Simulation summary

HfAlSi (P3212) | N12 | V/N: 17 Å^3/atom
rhombohedral HfSn₃S₇Se (R3m) | PET-OMat-S (machine-learned potential) | V/N: 25 Å^3/atom
Cs2MoF5 (P4/mmm) | PBEsol (remark: not the ground state) | V/N: 22 Å^3/atom
rhombohedral BaHfBi₂ (R3̄m) | LDA | V/N: 32 Å^3/atom
L12 VPd₃, +1.5% uniaxial strain parallel to [111] | HISS (remark: not the ground state; doubtful) | V/N: 16 Å^3/atom; vs experiment: unstrained VPd3 (I4/mmm): volume = 14.34 Å³/atom (diffraction)
monoclinic BaSr₅SSe₃Te₂ (Cm), -0.8% uniaxial strain parallel to [100] | r2SCAN | V/N: 33 Å^3/atom
cubic Xe (xenon) (Pm3̄n) | LDA | V/N: 53 Å^3/atom
tetragonal Si₃CGe₂ (I4̄m2), -1.2% uniaxial strain parallel to [110] | BLYP | V/N: 18 Å^3/atom
AuPd2Zn (P4/mmm) | optB88-vdW | V/N: 16 Å^3/atom
cubic NbN (niobium nitride) (Pm3̄m) | r2SCAN+SOC | V/N: 13 Å^3/atom; vs experiment: NbN (Fm-3m): volume = 10.52 Å³/atom (diffraction)
Mg3ZnCd (Imm2), at 1 GPa | PBEsol | V/N: 20 Å^3/atom
rhombohedral Zn₃S₂Se (R3m) | SevenNet-l3i5+D3(BJ) (machine-learned potential) | V/N: 21 Å^3/atom